| compound | symmetry | system | functional | remark | result | experiment |
|---|---|---|---|---|---|---|
| AgAlSeS | I212121 | - | PBE0 | - | calculated smallest valence-to-conduction band gap at the same k-point 3.295 eV | - |
| CaCl2-type CaBr2 | - | - | GW (G₀W₀@LDA) | - | calculated smallest valence-to-conduction band gap at the same k-point 6.771 eV | - |
| rutile-type NiF2 | - | - | PBE0 | - | calculated smallest valence-to-conduction band gap at the same k-point 6.757 eV; largest atomic spin magnetic moment 1.781 μB | band gap = 9.0 eV, ordered moment = 2 μB (rutile, for Ni) |
| WN2 | Fd-3m | under uniaxial strain of +4.5% in the [001] direction | GW (G₀W₀@PBE) | - | calculated smallest valence-to-conduction band gap at the same k-point 0.739 eV | - |
| Y2Sc3N5 | C2/m | +1.5% biaxial (001) strain at constant perpendicular cell length | PBE | doubtful: the gap is so narrow that the bands may be crossed or inverted | calculated smallest valence-to-conduction band gap at the same k-point 0.575 eV | - |
| KBiF6 | P4_2/mcm | - | HSE06@PBE | - | calculated smallest valence-to-conduction band gap at the same k-point 5.223 eV | - |
| SrZn2P2 | P-3m1 | +4.5% shear, axes [11-20] and [0001] | LDA | - | calculated smallest valence-to-conduction band gap at the same k-point 0.974 eV | unstrained SrZn2P2 (P-3m1): smallest direct gap = 1.89 eV (powder, diffuse reflectance) |
| A-type La2O3 | - | - | HSEsol | - | calculated smallest valence-to-conduction band gap at the same k-point 5.409 eV | La2O3 (C-form, Ia-3): optical gap = 5.6 eV (film, onset of strong absorption, UV absorption edge) |
| GaNbO4 | C2/m | - | r²SCAN | - | calculated smallest valence-to-conduction band gap at the same k-point 4.254 eV | - |
| GaAlAs2 | P3m1 | - | GW (G₀W₀@PBEsol) | - | calculated smallest valence-to-conduction band gap at the same k-point 1.520 eV | - |
| KBiO2 | P4mm | - | LDA (VWN) | - | calculated smallest valence-to-conduction band gap at the same k-point 1.158 eV | - |
| In2GaAlO6 | Cm | ε_biax = -2% in the (001) plane | LDA | - | calculated smallest valence-to-conduction band gap at the same k-point 1.935 eV | - |